First-principles data

FeB-type TiSi in Pnma
functional: PBE
a: 6.531 angstrom
cell parameter along the b axis: 3.650 angstrom
lattice constant c: 5.008 angstrom
calculated density: 4.226 g/cm³
nearest-neighbor distance averaged over all atoms: 2.488 angstrom
shortest interatomic distance: 2.407 angstrom
observed: a = 6.55, b = 3.64, c = 4.99 Å (published cell of synthetic TiSi, on the paper's own axes), density = 4.21 g/cm³ (X-ray)

RuO$_{2}$ in P4$_{2}$/mnm, Ga at the Ru position, on 1 of 8 sublattice sites
functional: r2SCAN
a: 4.486 angstrom
lattice constant c: 3.099 angstrom
⟨d$_{NN}$⟩ (dopant site, 6-fold coordination): 1.983 angstrom
relative change in mean atomic volume: -0.334 %

HfZr$_{3}$CN$_{3}$ in Amm2, Ti at the Hf position, on 1 of 4 sublattice sites
functional: PBEsol
a: 3.220 angstrom
cell parameter along the b axis: 6.443 angstrom
lattice constant c: 9.118 angstrom
⟨d$_{NN}$⟩ (dopant site, 6-fold coordination): 2.235 angstrom
relative change in mean atomic volume: -0.940 %

FeB in Cmcm, Cr at the Fe position, doped with 12.5% chromium
functional: PBEsol
a: 2.843 angstrom
cell parameter along the b axis: 7.486 angstrom
lattice constant c: 2.947 angstrom
⟨d$_{NN}$⟩ (dopant site, 7-fold coordination): 2.139 angstrom
relative change in mean atomic volume: 1.140 %